DFT results

According to PBE, a 2D form of ZnGeBr$_6$ has an electron affinity of 5.52 eV.
Measurements on K3NaSe2O8 (P-3m1) find a volume of 16.29 Å³/atom (diffraction). At the MACE-MPA-0 (machine-learned potential) level, glaserite-type K3NaSe2O8 (space group P-3m1) shows a V/N of 16.9 A^3/atom.
According to SCAN, Si$_3$CSn$_2$ (space group P3m1) ((0001) biaxial strain, ε = +1.5%) has a calculated band-gap energy of 0.00 eV.
As measured, LaS (Fm-3m) has a bulk modulus of 89 GPa. According to PBEsol, NaCl-type lanthanum monosulfide has a bulk modulus K of 90 GPa.
According to HSE06@PBE, KLaHf$_2$O$_6$ (space group P4/mmm) (external pressure of 3 GPa) has a calculated smallest direct gap of 5.478 eV.
According to r2SCAN, A15 trivanadium silicide (space group Pm-3n) ((001) biaxial strain, ε = +1.5%) has a strain energy E$_s$ of 2.906 meV atom⁻¹ and a half-trace of the in-plane stress tensor (compression negative) of 3.771 GPa.
According to PBE, AlB2N3 (space group Cmc21) (at 4 GPa) has a harmonic average of the effective mass of holes over crystal directions of 1.225 m_e.
At the PBE level, HfZrNb$_2$O$_8$ (space group P-4m2) ((001) biaxial strain, ε = -1.5%) (remark: doubtful) shows an electronic DOS in a window of about ±0.4 eV centered on the Fermi energy of 0.529 states/eV per atom.
According to PBE, WMoC (space group I-4m2) (remark: doubtful: it includes the strain energy of another functional's geometry) has a heat of formation of -0.08 eV per atom.
According to LDA, Cd2STe (space group P-4m2) (+1.5% biaxial strain in the (110) plane, other dimensions held) has a minimum optical phonon frequency ω$_{min}$ at the Γ point (imaginary modes negative) of 41.62 cm⁻¹.
Measurements on WS2 (single layer, P63/mmc) find a hole mass of 0.39 m_e (monolayer, film, 300 K, parabolic fit of ARPES bands). At the GFN1-xTB (tight binding) level, 3R-WS2 (space group R3m) (-1% uniaxial strain along [0001]) shows a harmonic average of the effective mass of holes over crystal directions of 0.561 m_e, a strain energy E$_s$ of 0.408 meV atom⁻¹ and a longitudinal stress in uniaxial tension (+) or compression (−) of -0.807 GPa.
According to PBEsol, a 2D form of Sn$_3$MgO$_4$ (remark: doubtful) has a unit cell dimension a of 3.900 Å, a length of lattice vector b of 7.479 Å and a minimum first-shell distance around Sn of 2.186 Å.
According to PET-MAD-S 1.6 (machine-learned potential), CuAlSSe (space group R3m) has a bulk modulus K of 60 GPa.
At the TPSS level, SnPtS$_2$Te$_2$ (space group P2/m) (+1.5% biaxial strain in (001), no Poisson relaxation) shows a calculated band-gap energy of 0.00 eV.
Measurements on AgMg (Pm-3m) find a volume of 17.64 Å³/atom (diffraction). At the SCAN level, beta′-AgMg shows a V/N of 17.5 A^3/atom.
At the LDA level, ordered Ga$_{0.5}$Al$_{0.5}$N (space group R3m) shows an elastic stiffness coefficient c$_{33}$ of 442.6 GPa and an elastic stiffness coefficient c$_{44}$ of 51.43 GPa.